* In2 N3 Sc1 (space group P-3m1, #164): SCAN+rVV10 electron effective mass 0.17 mₑ
* Ti6C2O (space group P42/mnm), (001) surface, 18.3 Å film: DFT (PBEsol) specific surface energy 3.36 J/m^2
* KNaHg2Br6 (space group R-3), (11-20) surface, 14.2 Å film: DFT (PBEsol) E_vac − E_VBM 6.67 eV
* O5 S2 Ti2 Y2 (space group I4/mmm, #139): DFT (PBEsol) computed band-gap energy 0.70 eV; vs measured: band gap 1.9 eV (Ruddlesden-Popper type layered perovskite, tetragonal, powder, UV-vis diffuse reflectance spectroscopy)
* La2 Sb1 (space group P4/nmm, #129), (101) surface plane, film thickness 4.1 Å: DFT (LDA) density of states within about 0.2 eV of the Fermi energy 1.106 states/eV per atom
* CdZn3S2Te2 (space group Pm): hybrid DFT (HSE06) computed widest gap in the density of states around EF 1.361 eV, computed energy of the lowest unoccupied state relative to the highest occupied state 1.361 eV
* BaPdZn2 (space group R3m), (11-20) surface, 6.6 Å film: r²SCAN+SOC electron work function 2.86 eV
* Ba2 Cu1 Ge3 (space group Fmmm, #69): DFT (LDA) density of states within about 0.4 eV of the Fermi energy 0.390 states/eV per atom
* Ba1 Pd2 Sb1 Sn1 (space group P4/nmm, #129), (100) surface plane, film thickness 7.0 Å: MS-PBEl (remark: doubtful: it includes the strain energy of another functional's geometry) specific surface energy 0.75 J/m^2
* ordered NbAs0.5P0.5 (space group Cm, #8): PET-MAD-S 1.6 (machine-learned potential) K0 163 GPa
* MoRuIr6Co4 (space group P-1): SevenNet-0 (machine-learned potential) V/N 13.4 Å3/atom
* Sb3 Sc1 Se4 Te2 (space group P1, #1), neutral Te vacancy (V_Te) (site 1 of 2), periodic cell with 30 atoms: DD-r²SCANH computed widest gap in the density of states around EF 0.856 eV, computed energy of the lowest unoccupied state relative to the highest occupied state 0.856 eV